First-principles data

compound  space group  system  theory  remark  result  measured
Pb6OTe5  C2/m  -  DFT-PBE  -  harmonic average of the effective mass of holes over crystal directions 0.194 m0  -
zirconium chloride  #13  -  DFT-PBE  doubtful  harmonic average of the effective mass of holes over crystal directions 1.917 m0  -
gallium monophosphide  -  -  TASK  -  harmonic average of the effective mass of holes over crystal directions 0.244 m0  hole mass 0.6 m_e (cubic)
InAl5Te3Se3  -  2D sheet, biaxial in-plane strain ε = +2%  DFT-r2SCAN  -  harmonic average of the effective mass of holes over crystal directions 2.304 m0; energy difference ΔE with respect to the unstrained lattice 6.931 meV per atom; mean in-plane stress (σxx + σyy)/2 (negative in compression) 1.581 N/m  -
HfSSe  C2/m  -  LDA (VWN)  doubtful: the gap is so narrow that the bands may be inverted  harmonic average of the effective mass of holes over crystal directions 0.248 m0  -
dithallium carbonate  #193  -  rSCAN  -  harmonic average of the effective mass of holes over crystal directions 0.399 m0  -
PtSn2Hf2S10  #156  -  DFT (LDA)  -  harmonic average of the effective mass of holes over crystal directions 1.627 m0  -
ordered Ge1.5Si1.5N4  #44  +3% equibiaxial strain in (001)  DFT-PBE  -  harmonic average of the effective mass of holes over crystal directions 0.735 m0  -
CdSnSe2  #160  -  PBE+SOC  -  harmonic average of the effective mass of holes over crystal directions 0.652 m0  -
Ti2CuLaO6  #123  -  revPBE  doubtful  harmonic average of the effective mass of holes over crystal directions 3.972 m0  -
W2InCuO8  #15  +1.2% equibiaxial strain in (100)  DFT-PBEsol  -  harmonic average of the effective mass of holes over crystal directions 1.612 m0; energy difference ΔE with respect to the unstrained lattice 1.952 meV per atom; avg. in-plane stress (+ = tension) 2.515 GPa  -
VTaCu6Se8  #115  -1% equibiaxial strain in (001)  DFT-PBEsol  -  harmonic average of the effective mass of holes over crystal directions 0.565 m0; energy difference ΔE with respect to the unstrained lattice 1.468 meV per atom; avg. in-plane stress (+ = tension) -0.973 GPa  -
ZnCo3F8  #10  -  DFT-PBEsol  doubtful: the gap is so narrow that the bands may be inverted  harmonic average of the effective mass of holes over crystal directions 5.947 m0  -
ordered PbZr0.5Ti0.5O3  #123  -  DFT-r2SCAN  doubtful  harmonic average of the effective mass of holes over crystal directions 0.483 m0  -
AlY2BN4  #8  at p = 7.5 GPa  GLLB-SC  -  harmonic average of the effective mass of holes over crystal directions 2.052 m0  -
calcite-type zinc(II) carbonate  -  +0.8% equibiaxial strain in (0001)  DFT-r2SCAN  -  harmonic average of the effective mass of holes over crystal directions 1.684 m0; energy difference ΔE with respect to the unstrained lattice 1.108 meV per atom; avg. in-plane stress (+ = tension) 2.365 GPa  -
NbReS4  -  sheet, +1.6% biaxial strain in its plane  DFT-PBEsol  -  harmonic average of the effective mass of holes over crystal directions 1.461 m0  -
SnCdO2  P4mm  -  PBE+D3  -  harmonic average of the effective mass of holes over crystal directions 0.692 m0  -
ordered MoSSe0.25Te0.75  #6  -  DFT (LDA)  -  harmonic average of the effective mass of holes over crystal directions 1.214 m0  -
half-Heusler titanium cobalt antimonide  #216  at p = 4 GPa  DFT-r2SCAN  -  harmonic average of the effective mass of holes over crystal directions 0.708 m0  TiCoSb (half-Heusler C1b, F-43m) at ambient pressure: hole mass 0.59 m_e (single crystal, light holes, ARPES)
Sn6MgZnO8  -  sheet  DFT-r2SCAN  -  harmonic average of the effective mass of holes over crystal directions 6.087 m0  -
orthorhombic silicon(IV) sulfide  -  -  PBE+D3(BJ)  -  harmonic average of the effective mass of holes over crystal directions 1.530 m0  -
LaTaO4  P2/c  -1% uniaxial strain along [001]  DFT-r2SCAN  -  harmonic average of the effective mass of holes over crystal directions 1.844 m0; energy difference ΔE with respect to the unstrained lattice 0.811 meV per atom; uniaxial stress (+ tensile, − compressive) -1.857 GPa  -
ScSi2NbO8  #119  -1.2% equibiaxial strain in (110)  LAK  -  harmonic average of the effective mass of holes over crystal directions 2.559 m0; energy difference ΔE with respect to the unstrained lattice 3.598 meV per atom; avg. in-plane stress (+ = tension) -4.469 GPa  -